Calculated properties

[DFT (r2SCAN)] MnPd15S16 in C2/m, (20-1) surface: specific surface energy = 0.96 J m-2
[DFT (PBEsol)] ZrGeSi in Cmcm: shear modulus μ = 91 GPa, elastic modulus (E) = 221 GPa
[DFT (r2SCAN)] Pb2Gd2O7 in Fd-3m, (211) surface: specific surface energy = 1.30 J m-2
[DFT (r2SCAN)] Zr2Au2N in R-3m: calculated density = 11.60 g/cm^3, atomisation energy per atom = 5.58 eV atom⁻¹, DOS at the Fermi level = 0.69 per eV per atom
[DFT (r2SCAN)] HfPO3N in P41: shear modulus μ = 107 GPa, elastic modulus (E) = 278 GPa
[r2SCAN+U+rVV10] Na2Mg3Fe5O10 in P-1, (001) face: specific surface energy = 0.68 J m-2
[r2SCAN+U] Mg2VF6 in P42/mnm: shear modulus μ = 46 GPa, elastic modulus (E) = 120 GPa
[r2SCAN+rVV10] ZnBe3Te4 in P3m1: average volume per atom = 23.8 Å^3/atom
[DFT (r2SCAN)] Sr5Bi2O2 in Pbam: total magnetic moment per atom = 0.00 μB per atom
[hybrid DFT (HSE06)] Ba2Ag2ThTe5 in C2/m: calculated minimum direct band gap = 1.27 eV, calculated SOC-corrected band gap = 0.88 eV
[hybrid DFT (HSE06)] NaLiCa2Lu2Si2O8F4 in I41/acd: calculated band gap = 6.48 eV
[DFT (r2SCAN)] BaV2O6 (barium metavanadate) in Pbcn: bulk modulus B = 38 GPa; vs lab value: BaV2O6 (C222): bulk modulus 50 GPa (powder X-ray diffraction in a diamond anvil cell below 4 GPa)
[hybrid DFT (HSE06)] As2O5 (diarsenic pentoxide) in P21/c: total magnetic moment per atom = 0.00 μB per atom
[DFT (r2SCAN)] Pd2PtAl6 in P3m1: shear modulus μ = 53 GPa, elastic modulus (E) = 138 GPa
[hybrid DFT (HSE06)] Ir2Si3Te3 in R-3: calculated minimum direct band gap = 1.75 eV, calculated SOC-corrected band gap = 1.48 eV
[PBE0] Li2BeO2 in I-42d: calculated band gap = 8.25 eV